Simulation summary

Crystal  Space group  Case  Functional  Remark  Result  lab value
C24H18N6  P-1  -  vdW-DF3-opt1  doubtful: the gap is so narrow that the bands may be crossed or inverted  computed minimum direct energy gap 0.140 eV  -
C5GeSi4  Cm, #8  in the SnSi4C5 lattice  rev-vdW-DF2  -  computed minimum direct energy gap 2.109 eV  -
AlB5N4P2  R3, #146  -  mTASK  -  median energy of optical transitions 8.460 eV  -
La3Lu2O9Y  P3m1, #156  -1% isotropic strain within the (10-10) plane  PBEsol  -  computed minimum direct energy gap 3.760 eV  -
α-silver antimony disulfide  C2/c, #15  initial space group Cc  PBE0  -  computed minimum direct energy gap 2.986 eV  band gap 1.7 eV (miargyrite)
Hf3PtSe7Te  P3m1  -  r2SCAN+rVV10  -  atomic volume 25.2 Å3/atom  -
CuF6Rb2Tl  Fm-3m, #225  -  r2SCAN  -  crystallographic density Dx 5.581 g cm⁻³; mean nearest-neighbor separation 2.256 angstrom; cell parameter a 8.697 angstrom  -
Se5V2  Pmmn, #59  -  rev-vdW-DF2  -  median energy of optical transitions 1.421 eV  -
Cu2Pt6Zn  Fmmm, #69  -  PET-OMat-S (machine-learned potential)  -  Hill-averaged shear modulus GH 67.30 GPa; E_Hill 181.6 GPa; ν (Hill average) 0.349; polycrystalline longitudinal sound velocity 4.103 km/s; transverse sound velocity vt of the polycrystalline aggregate 1.975 km/s; ΘD (elastic) 270.6 K  -
gamma titanium monoaluminide  -  -  MACE-MPA-0 (machine-learned potential)  without LO-TO splitting  highest-frequency Γ mode without LO–TO splitting 273 cm-1  -
GeMn6Si3  R3m, #160  at a pressure of 12 GPa  PBEsol  -  atomic volume 11.8 Å3/atom  -
cubic double perovskite Ba2BiLuO6  -  -  PBEsol  -  atomic volume 15.4 Å3/atom  -
CdMoN2  P6_3mc, #186  -1.5% [0001] uniaxial strain  revTPSS  -  average DOS within approximately ±0.2 eV of the Fermi level 0.135 states/eV per atom  -
Be2S3SeZn2  P3m1, #156  -  PET-MAD-S 1.6 (machine-learned potential)  -  bulk elastic modulus 78 GPa  -
SrSnO3  Imma  +1.2% uniaxial strain along [010]  HSE06  -  atomic volume 13.3 Å3/atom  unstrained SrSnO3 (Pnma): volume 13.13 Å³/atom (diffraction)
O8Si3Ti  P2/m, #10  +0.5% isotropic strain within the (001) plane  rigid-ion Morse (force field)  -  atomic volume 8.9 Å3/atom  -